First-principles data

When a two-dimensional (2D) nanosheet of In2GaSb3Se9 is calculated with GLLB-SC, the hole mass (harmonic mean over directions) is 0.433 m_e.

We ran GGA-PBEsol on a two-dimensional (2D) nanosheet of BiInSe2Te (strained +1% along both in-plane axes) and found that its mean distance to the nearest neighbour is 2.840 Å, its height between the outermost atoms is 6.877 Å, its shortest distance from In to its first shell of neighbours is 2.706 Å and its longest distance from In to its first shell of neighbours is 2.706 Å.

When GaAl2N3 in Cm is calculated with r²SCAN, the calculated smallest direct gap is 3.724 eV. In the lab, GaAl2N3 (alloy, P63mc) shows a band gap of 4.87 eV (film, optical transmittance and reflectance).

When HfCo6Ge3Si3 in P-6m2 (ε_[11-20] = -0.75%, uniaxial) is calculated with MACE-MPA-0 (machine-learned potential), the volume is 12.6 Å³ per atom.

When LaIn3 in Pm-3m is calculated with GGA-PBEsol, the lowest optical phonon at the zone centre (negative if imaginary) is 74.71 cm⁻¹.

We ran r²SCAN on YB6 in Pm-3m (+1.5% biaxial strain in the (111) plane) and found that its density of states within about 0.2 eV of the Fermi level is 0.118 states/eV per atom, its energy relative to the unstrained cell is 2.540 meV/atom and its mean in-plane stress, positive in tension is 3.046 GPa.

When GaP in R-3m ((0001) biaxial strain, ε = +1.5%) is calculated with r²SCAN, the energy relative to the unstrained cell is 5.358 meV/atom and the mean in-plane stress, positive in tension is 2.736 GPa.

When SrBaZr2O6 in Amm2 is calculated with PBE0, the calculated band gap is 5.52 eV.

When fluorite-type PtSn2 ((001) biaxial strain, ε = -2.4%) is calculated with GGA-PBEsol, the density of states within about 0.2 eV of the Fermi level is 0.335 states/eV per atom, the mean Fermi velocity is 8.822 10⁵ m/s, the energy relative to the unstrained cell is 11.17 meV/atom and the mean in-plane stress, positive in tension is -3.610 GPa.

We ran GGA-PBE on TiNi2Zn in Pmmm and found that its density is 7.399 g/cm³, its mean distance to the nearest neighbour is 2.559 Å, its lattice constant a is 3.008 Å, its lattice constant b is 3.029 Å, its lattice constant c is 5.682 Å and its mean distance from the Ti site to its 12 nearest neighbours is 2.677 Å.

When CuCdSe2 in R3m is calculated with PBE+SOC (remark: doubtful: it includes the strain energy of another functional's geometry), the formation energy is -0.24 eV per atom.

When TiCrAlC in P3m1 (P3m1-ordered, unlike-pair fraction 33%) is calculated with GGA-PBEsol, the density is 4.779 g/cm³, the mean distance to the nearest neighbour is 2.173 Å, the lattice constant a is 2.916 Å and the lattice constant c is 26.20 Å.

We ran MACE-MPA-0 (machine-learned potential) on TaNSe in P21/c and found that its volume is 14.8 Å³ per atom.

When hexagonal CsNiF3 in P63/mmc is calculated with PBE+U, the lattice constant a is 6.337 Å and the lattice constant c is 5.285 Å. As measured, it has a = 6.23, c = 5.22 Å (BaNiO3 type).

We ran GW (G0W0@PBE) on SnGe3SSe3 in Pm (at a pressure of 1 GPa) and found that its calculated smallest direct gap is 1.138 eV.

When wurtzite AlAs in P63mc is calculated with GW (G0W0@PBE), the calculated smallest direct gap is 2.382 eV. Experimentally, AlAs (F-43m) has a smallest direct gap of 3.02 eV (at room temperature).